Computed values

With LDA, we obtain for GeSi (P-6m2) (remark: without LO-TO splitting) a maximum zone-center phonon frequency (no LO-TO splitting) of 468 1/cm. Experimentally, Si0.5Ge0.5 (diamond-type random alloy, Fd-3m) has a highest zone-centre phonon of 490 cm⁻¹ (film, 300 K, Raman scattering).
Calculations on beta-antimony(III,V) oxide (under uniaxial strain of +3% in the [100] direction, other dimensions fixed) with PET-OMAD-S+D3(BJ) (machine-learned potential) (remark: without LO-TO splitting) yield a maximum zone-center phonon frequency (no LO-TO splitting) of 740 1/cm.
With PET-OMat-S (machine-learned potential), we obtain for Tl2MgZnH6 (Fm-3m) (remark: without LO-TO splitting) a maximum zone-center phonon frequency (no LO-TO splitting) of 1192 1/cm.
With GGA-PBEsol, we obtain for BiNaSe2 (R-3m) (in the AgBiSe2 lattice) (remark: without LO-TO splitting) a maximum zone-center phonon frequency (no LO-TO splitting) of 192 1/cm.
Calculations on Ga2SeTe (P3m1) (under biaxial strain of +0.8% in the (0001) plane) with PBE+D3(BJ) (remark: without LO-TO splitting) yield a maximum zone-center phonon frequency (no LO-TO splitting) of 290 1/cm.
Calculations on Au2ClI (R-3m) with PET-OMat-S (machine-learned potential) (remark: without LO-TO splitting) yield a maximum zone-center phonon frequency (no LO-TO splitting) of 141 1/cm.
Calculations on BrCsI2Sn (P4/mmm) with LDA (remark: without LO-TO splitting) yield a maximum zone-center phonon frequency (no LO-TO splitting) of 78 1/cm.
With GGA-PBEsol, we obtain for Ge3Si (P3m1) (+6.75% [0001]/[11-20] shear strain) (remark: without LO-TO splitting) a maximum zone-center phonon frequency (no LO-TO splitting) of 397 1/cm.
With r²SCAN, we obtain for Mg3ZnO4 (Pm-3m) (+0.75% shear strain between [001] and [110]) (remark: without LO-TO splitting) a maximum zone-center phonon frequency (no LO-TO splitting) of 532 1/cm.
Calculations on AsPRu2Sc2 (P-6) with MACE-MPA-0 (machine-learned potential) (remark: without LO-TO splitting) yield a maximum zone-center phonon frequency (no LO-TO splitting) of 286 1/cm.
With SevenNet-0 (machine-learned potential), we obtain for InO7ScSi2 (C2) (remark: without LO-TO splitting) a maximum zone-center phonon frequency (no LO-TO splitting) of 1106 1/cm.
Calculations on delafossite CuInO2 (R-3m) with SevenNet-0 (machine-learned potential) (remark: without LO-TO splitting) yield a maximum zone-center phonon frequency (no LO-TO splitting) of 643 1/cm. As measured, it has a highest zone-centre phonon of 678 cm⁻¹ (3-layer polytype, powder, Raman).
With GGA-PBEsol, we obtain for alpha-trisilicon tetranitride (remark: without LO-TO splitting) a maximum zone-center phonon frequency (no LO-TO splitting) of 1013 1/cm. As measured, it has a highest zone-centre phonon of 1034 cm⁻¹ (powder, Raman spectroscopy at room temperature).
With LDA, we obtain for GaAlN2 (R3m) (remark: without LO-TO splitting) a maximum zone-center phonon frequency (no LO-TO splitting) of 724 1/cm.
With MACE-MPA-0 (machine-learned potential), we obtain for NaNbSe2 (P63/mmc) (remark: without LO-TO splitting) a maximum zone-center phonon frequency (no LO-TO splitting) of 275 1/cm.
With PET-OMat-S (machine-learned potential), we obtain for AlAs3GaIn (P63mc) (remark: without LO-TO splitting) a maximum zone-center phonon frequency (no LO-TO splitting) of 350 1/cm.
With GGA-PBE, we obtain for InLiOTe (Pmm2) (under biaxial strain of -0.75% in the (001) plane) (remark: without LO-TO splitting) a maximum zone-center phonon frequency (no LO-TO splitting) of 399 1/cm.
With PBE+D3(BJ), we obtain for fluorite calcium difluoride (under uniaxial strain of +1% in the [001] direction, other dimensions fixed) (remark: without LO-TO splitting) a maximum zone-center phonon frequency (no LO-TO splitting) of 317 1/cm. Measurements on unstrained CaF2 (fluorite, Fm-3m) find a highest zone-centre phonon of 323 cm⁻¹ (single crystal, 300 K, Raman spectroscopy).
With MACE-MPA-0 (machine-learned potential), we obtain for C6SiTa5 (P31m) (remark: without LO-TO splitting) a maximum zone-center phonon frequency (no LO-TO splitting) of 566 1/cm.
Calculations on Cl2LiNa (P4/mmm) with PET-MAD-S 1.6 (machine-learned potential) (remark: without LO-TO splitting) yield a maximum zone-center phonon frequency (no LO-TO splitting) of 246 1/cm.
With GGA-PBE, we obtain for BaO6PbTi2 (I4mm) (biaxially strained by +2% in the (110) plane, cell otherwise fixed) (remark: without LO-TO splitting) a maximum zone-center phonon frequency (no LO-TO splitting) of 788 1/cm.
Calculations on rock-salt RbH (Fm-3m) (-0.75% biaxial strain in the (001) plane) with GGA-PBEsol (remark: without LO-TO splitting) yield a maximum zone-center phonon frequency (no LO-TO splitting) of 460 1/cm.
With GGA-PBEsol, we obtain for HfO6Sn2Ti (I4mm) (in the Ge2HfTiO6 lattice) (remark: without LO-TO splitting) a maximum zone-center phonon frequency (no LO-TO splitting) of 830 1/cm.
Calculations on In2GaAs3 (I-4m2) with MACE-MPA-0 (machine-learned potential) (remark: without LO-TO splitting) yield a maximum zone-center phonon frequency (no LO-TO splitting) of 225 1/cm.
Calculations on BaGaGeH (P3m1) (under biaxial strain of +3% in the (11-20) plane) with r²SCAN (remark: without LO-TO splitting) yield a maximum zone-center phonon frequency (no LO-TO splitting) of 1137 1/cm.
With GGA-PBE, we obtain for MgCd2 (Fd-3m) (remark: without LO-TO splitting) a maximum zone-center phonon frequency (no LO-TO splitting) of 213 1/cm.
Calculations on Pb3Zn2S4Se (R3m) with MACE-MPA-0 (machine-learned potential) (remark: without LO-TO splitting) yield a maximum zone-center phonon frequency (no LO-TO splitting) of 330 1/cm.
Calculations on B2NP (P-6m2) with GFN1-xTB (tight binding) (remark: doubtful: it relaxed to a cell whose proportions differ from the given one's by over 8%; without LO-TO splitting) yield a maximum zone-center phonon frequency (no LO-TO splitting) of 1362 1/cm.
Calculations on CaGa2P2 (P63/mmc) (under an applied pressure of 3 GPa) with LDA (remark: without LO-TO splitting) yield a maximum zone-center phonon frequency (no LO-TO splitting) of 343 1/cm.
With LDA, we obtain for HgPbTe2 (P-4m2) (remark: without LO-TO splitting) a maximum zone-center phonon frequency (no LO-TO splitting) of 121 1/cm.
With PET-MAD-S 1.6 (machine-learned potential), we obtain for O10Ta3V (Pm) (under biaxial strain of -0.75% in the (100) plane) (remark: without LO-TO splitting) a maximum zone-center phonon frequency (no LO-TO splitting) of 1003 1/cm.
With SevenNet-0+D3(BJ) (machine-learned potential), we obtain for Ga2InO6Sc (Cm) (remark: without LO-TO splitting) a maximum zone-center phonon frequency (no LO-TO splitting) of 691 1/cm.